Calculated properties

1. HfPt2Zn (space group Pmmn): r2SCAN cell volume per atom 16.0 A^3/atom
2. PbSc2S4 (space group Pnma): r2SCAN cell volume per atom 21.7 A^3/atom [experiment: volume 21.40 Å³/atom (diffraction)]
3. InGaS2 (space group I4/mcm, tetragonal): r²SCAN+rVV10 cell volume per atom 22.4 A^3/atom
4. Zn2Ge3O8 (space group P4332, cubic): r2SCAN cell volume per atom 10.7 A^3/atom [experiment: volume 10.65 Å³/atom (diffraction)]
5. NaSr2La5Zn16Al8 (space group P4/mmm, tetragonal): r²SCAN+rVV10 cell volume per atom 21.0 A^3/atom
6. Ag16Mg7PdSi8Se32 (space group Cm, monoclinic): HSEsol cell volume per atom 24.2 A^3/atom
7. LaCo3Ga4 (space group P4/mmm, tetragonal): r2SCAN cell volume per atom 16.4 A^3/atom
8. LiBiCuSbS4 (space group Pmn21, orthorhombic): r²SCAN+D4 cell volume per atom 21.6 A^3/atom
9. Ta35AgTe5Se5 (space group P4, tetragonal): r²SCAN+rVV10 cell volume per atom 20.0 A^3/atom
10. MnZn5In11AlSn6Sb24 (space group P1, triclinic): r2SCAN cell volume per atom 33.2 A^3/atom
11. Ti10C9Sb2 (space group R-3m, rhombohedral): r2SCAN cell volume per atom 12.3 A^3/atom
12. CsTa8B2Te8 (space group P422, tetragonal): r2SCAN cell volume per atom 27.2 A^3/atom